Formula; Symmetry; System; Theory; Remark; Result; experiment
Cs2LiS4V; Fddd; -; r2SCAN; -; conduction-band effective mass 1.64 m0; -
Li2TaNbO6; R-3; +1% biaxial strain in the (0001) plane; mBJ; -; m_h* (harmonic average over directions) 2.432 m0; -
wurtz-stannite Cu2MgSe4Si; -; -4.5% [100] uniaxial strain, lateral dimensions fixed; r2SCAN; -; theoretical energy gap 1.52 eV; -
Cd2MgO3; P-3m1; +2% (0001) biaxial strain; PBEsol; -; average volume per atom 12.1 Å3/atom; -
IrNiSi4; R-3m; -; r²SCAN+rVV10; -; formation energy from the elements -0.44 eV per atom; -
CGeK4S6; P-62m; -; PET-MAD-S 1.6 (machine-learned potential); -; formation energy from the elements -0.88 eV per atom; -
Cu2InO4Sc; C2/m; +1% strain applied along the [001] axis; PBEsol; -; average volume per atom 13.3 Å3/atom; -
Cd4HgS5; P63mc; -; PET-OMAD-S (machine-learned potential); -; bulk modulus 60 GPa; -
Al2SSe; Pmn21; -; PBE; doubtful; conduction-band effective mass 1.43 m0; -
purple plague (Al2Au); Fm-3m; -; r²SCAN+D3(BJ); -; "C44 58.62 GPa; VRH Poisson's ratio 0.334; longitudinal sound velocity v_l (polycrystalline) 4.878 km s⁻¹; polycrystalline transverse sound velocity 2.434 km s⁻¹; Debye temperature Θ_D from the average sound velocity 311.4 K"; Debye temperature 297 K (CaF2 type, calorimetric, from 1.4-4.2 K heat capacity, low-temperature calorimetry)
FeMnNi6; P4/mmm; +2.4% (001) biaxial strain; MEAM (force field); -; "E_strain 8.388 meV atom⁻¹; average of the two in-plane principal stresses (tension taken as positive) 4.867 GPa"; -
BaO6SnTi2; P4/mmm; -; PBEsol; -; theoretical energy gap 1.39 eV; -
orthorhombic La2O7Ti2; Cmc21; -0.5% (010) biaxial strain; PBEsol; without LO-TO splitting; ω_max(Γ) 801 1/cm; -
KBiO2; R-3m; -; r2SCAN; -; conduction-band effective mass 0.37 m0; -
CaLaO6Ru2; Fm-3m; -; PBE; -; "electronic density of states near the Fermi level (within about 0.2 eV) 0.550 states/eV per atom; near-E_F spin polarization -41.37 %"; -
I2N2TiZr; Pmm2; -1.6% strain applied along the [100] axis; PBE+D3(BJ); -; "E_strain 2.784 meV atom⁻¹; uniaxial stress (+ tensile, − compressive) -2.409 GPa"; -
ZnO; F-43m; -; PBE; without LO-TO splitting; ω_max(Γ) 359 1/cm; ZnO (P63mc): highest zone-centre phonon 552 cm⁻¹ (the silent B1 mode, at 10 K, by inelastic neutron scattering, on a single crystal)
Co7GeSi; P3m1; -; PBE; -; formation energy from the elements -0.10 eV per atom; -
PbPt2S2Te; P-4m2; +1.6% biaxial (100) strain at constant perpendicular cell length; PBE; -; "E_strain 4.445 meV atom⁻¹; average of the two in-plane principal stresses (tension taken as positive) 1.726 GPa"; -
GaLaO3; Imma; -; PBEsol; -; theoretical lowest direct band-gap energy E_dir 3.313 eV; GaLaO3 (Pnma): band gap 4.4 eV
gray Se; -; -; PBE; doubtful; unit-cell parameter a 4.510 Å; a = 4.364, c = 4.959 Å (trigonal A8, 298 K)
MnPd; Pm-3m; -; LAK; not the ground state; net magnetization 2.29 Bohr magnetons per atom; -
InPS4; I-4; +2% (001) biaxial strain; PBE; -; "lowest zone-center optical phonon frequency (negative if imaginary) 74.98 1/cm; ⟨ε_∞⟩ 5.267; static refractive index n(0) averaged over directions 2.295; birefringence (n_e − n_o) 0.058"; unstrained InPS4 (I-4): refractive index 2.4518 (at 577 nm, along c)
GaIn3N5Sc; R3m; cell parameters taken from In3GaAlN5; PBE; -; theoretical energy gap 0.45 eV; -
Mo2S5Se3W2; P3m1; +1.2% (0001) biaxial strain; PET-MAD-S 1.6+D3(BJ) (machine-learned potential); -; "E_strain 4.568 meV atom⁻¹; average of the two in-plane principal stresses (tension taken as positive) 3.126 GPa"; -
CuZr; R-3m; -; EAM (force field); doubtful: it relaxed to a cell whose proportions differ from the given one's by over 8%; relative total energy (Cm phase taken as zero) 36.44 meV atom⁻¹; -
NaLiTa2O6; Fm-3m; at 2.5 GPa; PBEsol; -; "unit-cell parameter a 7.848 Å; density 6.704 g cm⁻³; mean nearest-neighbour distance 2.125 Å; mean bond length between the Na site and its 12 nearest neighbours 2.775 Å"; -
GeIrPd5Si2; Amm2; +3% (010) biaxial strain; r2SCAN; -; average volume per atom 15.0 Å3/atom; -
Ba2ZrHfO6; P4/mmm; -; PET-MAD-S 1.6 (machine-learned potential); -; C44 90.78 GPa; -
zinc-blende CdTe; F-43m; +1.6% uniaxial strain along [001]; Stillinger-Weber (force field); -; average volume per atom 34.6 Å3/atom; unstrained CdTe (F-43m): volume 34.01 Å³/atom (diffraction)
B2BaO7Sc2; R32; -; PBE; -; formation energy from the elements -2.97 eV per atom; -
NbNiSi; F-43m; -; revPBE; -; average volume per atom 15.4 Å3/atom; -